With LDA, we obtain for Cd3ZnS3Se (No. 6) (+0.75% strain applied along the [010] axis) a volume of 23.2 Å³/atom. Calculations on HfV3O8 (No. 47) ((001)-plane biaxial strain: +4.5%, cell clamped out of plane) with PBEsol yield a mean distance to the nearest neighbour of 1.996 Å, a shortest distance from V to its first shell of neighbours of 1.944 Å and a longest distance from V to its first shell of neighbours of 2.126 Å. With LDA, we obtain for VSnS3Se (No. 156) a magnetic moment of 0.18 μB/atom. With PET-MAD-S 1.6 (machine-learned potential), we obtain for GeSi2O6 (No. 21) a volume of 14.5 Å³/atom. With r2SCAN, we obtain for YAlO3 (No. 140) an energy relative to the Pm-3m structure of -77.02 meV/atom. Calculations on PdFe (No. 164) with EAM (force field) yield an elastic constant C44 of 38.13 GPa, a Poisson's ratio (Hill average) of 0.356, a longitudinal speed of sound in a polycrystal of 4.582 km/s, a transverse speed of sound in a polycrystal of 2.166 km/s and an elastic Debye temperature of 305.3 K. Calculations on PtS2 (P-3m1) (+2% biaxial strain in the (0001) plane) with PBE+D3(BJ) yield a lowest optical phonon at the zone centre (negative if imaginary) of 279.4 cm⁻¹. Calculations on ZrNiSi4 (R-3m) with PET-OMat-S (machine-learned potential) yield a formation energy of -0.40 eV/atom. In the lab, In0.5Ga0.5As (alloy) shows a band gap of 0.8 eV (polycrystal, 100 K, direct, n = 5e16 to 2.5e18 cm-3, photoconductivity). Calculations on ordered In0.5Ga0.5As (No. 156) with PBE0 yield a calculated band gap of 1.03 eV. Calculations on K2NiF4-type Sr2TiO4 (+2% strain applied along the [100] axis) with r2SCAN yield an energy relative to the unstrained cell of 3.480 meV/atom and a uniaxial stress, positive in tension of 4.178 GPa. Calculations on InB2P3 (No. 146) (biaxially strained by +1% in the (11-20) plane) with PBE+D3 yield an electron effective mass of 0.38 m_e. Calculations on Ag4Bi3Sb (No. 187) with r2SCAN yield a calculated band gap of 0.00 eV. Measurements on ZnS (F-43m) find a band gap of 3.6 eV (β, 0 K). With PBEsol, we obtain for zinc blende ZnS a calculated smallest direct gap of 2.087 eV. With vdW-DF-C09, we obtain for Al3B4N7 (Cm) (at 2 GPa) an electron effective mass of 0.56 m_e. In experiments on AlP (zincblende, F-43m), the static permittivity is 9.8 (298 K). With LDA, we obtain for wurtzite AlP (P63mc) a static dielectric constant of 10.6. With PBEsol, we obtain for InAlO3 (R32) (+2% biaxial strain in the (10-10) plane) a volume of 10.8 Å³/atom. Calculations on ordered Mg0.6Zn0.4O (No. 166) with SevenNet-l3i5+D3(BJ) (machine-learned potential) yield an elastic constant C44 of 75.87 GPa. Calculations on Mn3FeSi4 (No. 146) with PBEsol yield a lattice constant a of 6.306 Å, a lattice constant c of 7.691 Å, a density of 6.264 g/cm³, a mean distance to the nearest neighbour of 2.257 Å, a shortest distance from Si to its first shell of neighbours of 2.244 Å and a longest distance from Si to its first shell of neighbours of 2.772 Å. Calculations on RbSrLaWO6 (No. 216) with PBEsol yield a formation energy of -2.78 eV/atom. With PBE, we obtain for LiGeNbO5 (No. 62) (-1% strain applied along the [100] axis) (remark: doubtful) a hole mass (harmonic mean over directions) of 2.586 m_e. Calculations on Ga3AlP3As (No. 8) (uniaxially strained by +3% along [010], zero transverse strain) with PBEsol (remark: doubtful) yield an electron effective mass of 0.11 m_e. Calculations on HoIr2Sn2 (No. 139) with PBEsol yield a density of states within about 0.2 eV of the Fermi level of 1.436 states/eV per atom, a spin polarisation near the Fermi level of -75.40 % and a largest spin moment on one atom of 3.440 μB. Calculations on RuCo3Si8 (C2/m) (at 6 GPa) with revTPSS yield a volume of 12.6 Å³/atom. Calculations on Ti2V (No. 187) with PBEsol yield a density of states within about 0.2 eV of the Fermi level of 1.412 states/eV per atom and a mean Fermi velocity of 2.151 10⁵ m/s. Calculations on Pt5Ga3 (No. 65) (under an applied pressure of 15 GPa) with MS2 yield a density of states within about 0.2 eV of the Fermi level of 0.328 states/eV per atom. With PBEsol, we obtain for NaBaZrBiO6 (F-43m) a calculated smallest direct gap of 1.350 eV. In experiments on unstrained NaH (Fm-3m), the volume is 14.53 Å³/atom (diffraction). Calculations on rock salt NaH (biaxially strained by -1% in the (001) plane) with LDA yield a volume of 12.5 Å³/atom. Calculations on AlB3N4 (Imm2) (at 1.5 GPa) with GFN1-xTB (tight binding) (remark: doubtful) yield a hole mass (harmonic mean over directions) of 1.327 m_e. Experimentally, TiS2 (P-3m1) has a = 3.41, c = 5.702 Å (298 K, powder X-ray diffraction) and a density of 3.22 g/cm³ (approximate). With PBE+D3(BJ), we obtain for TiS2 (No. 164) a lattice constant a of 3.357 Å, a lattice constant c of 5.511 Å, a density of 3.458 g/cm³, a mean distance to the nearest neighbour of 2.408 Å, a shortest distance from S to its first shell of neighbours of 2.408 Å and a longest distance from S to its first shell of neighbours of 2.408 Å. Calculations on SrLa2TiO6 (No. 155) with PBEsol yield a lattice constant a of 6.077 Å, a lattice constant c of 15.84 Å, a density of 5.008 g/cm³ and a mean distance to the nearest neighbour of 2.083 Å. With rev-vdW-DF2, we obtain for TiW (No. 11) (biaxially strained by +1.5% in the (001) plane) a volume of 16.2 Å³/atom. Experimentally, InS (Pnnm) has a band gap of 1.9 eV (single crystal, 300 K, optical measurements). With LDA (VWN), we obtain for InS (No. 12) a calculated band gap of 0.58 eV.